DFT results

formula; space group; functional; volume [Å³/atom]; observed
orthorhombic Au3 Ho1; Pmmn, No. 59; LAK; 21.2; volume 19.13 Å³/atom (diffraction)
cubic BaB6 (barium boride); Pm-3m, No. 221; revPBE; 11.3; volume 11.11 Å³/atom (diffraction)
hexagonal Au2 Nb1; P6/mmm, No. 191; PBE+D3; 16.9; volume 16.89 Å³/atom (diffraction)
rhombohedral TlBiTe2 (thallium bismuth ditelluride); R-3m, No. 166; PBE0; 35.6; -
monoclinic K1 S8 Sb5; Pc, No. 7; BEEF-vdW; 29.1; -
orthorhombic AgIO3 (silver(I) iodate); Pca2_1, No. 29; rev-vdW-DF2; 15.4; volume 15.94 Å³/atom (diffraction)
Cr7C3; Pnma; DFT (LDA); 8.9; volume 9.63 Å³/atom (diffraction)
β-tungsten oxide (W10O29); -; LAK; 14.1; volume 13.67 Å³/atom (diffraction)